| Compound | Space group | experiment | Method | Remark | ΔEf [eV per atom] |
|---|---|---|---|---|---|
| Cu2HgSiS4 | I-42m, tetragonal | - | DFT-LDA | - | -0.52 |
| PtGaF6 | C2/m, monoclinic | - | r²SCAN+rVV10 | - | -1.98 |
| Sr2As2O2TeSe2 | C2/m, monoclinic | - | r²SCAN+D3(BJ) | doubtful: it includes the strain energy of another functional's geometry | -1.54 |
| CsNO3 | Pmmn, orthorhombic | CsNO3 (P31): formation enthalpy -506.1 kJ/mol (298.15 K, National Bureau of Standards evaluation of thermochemical measurements) | DFT (PBEsol) | - | -1.12 |
| Sb2SSeTe | P2_1/m, monoclinic | - | r²SCAN+D3(BJ) | - | -0.23 |
| NbV2Si6 | C222, orthorhombic | - | DFT-LDA | doubtful: it includes the strain energy of another functional's geometry | -0.56 |
| SbAsO4 | I41/a | - | DFT-LDA | - | -1.47 |
| Pt4SiP | R-3m, rhombohedral | - | optB88-vdW | - | -0.38 |
| MoWS2Se2 | Cm, monoclinic | - | r²SCAN+SOC | doubtful: it includes the strain energy of another functional's geometry | -0.81 |
| TiCr5 | C2/m, monoclinic | - | r²SCAN+rVV10 | - | 0.23 |
| L10 PtPd | P4/mmm | - | PET-MAD-S 1.6 (machine-learned potential) | - | -0.05 |
| MgGe2S2Se | Immm | - | SevenNet-l3i5 (machine-learned potential) | - | -0.55 |
| layered perovskite Sr2Nb2O7 | Cmc2_1, orthorhombic | - | BLYP | doubtful: it includes the strain energy of another functional's geometry | -3.13 |
| Ga4Al3P7 | R3m, rhombohedral | - | r2SCAN meta-GGA | - | -0.62 |
| LiScSSe | Cc, monoclinic | - | HSE06 hybrid DFT | - | -1.70 |
| ReMoSSe3 | P3m1, trigonal | - | r²SCAN+D3(BJ) | - | -0.51 |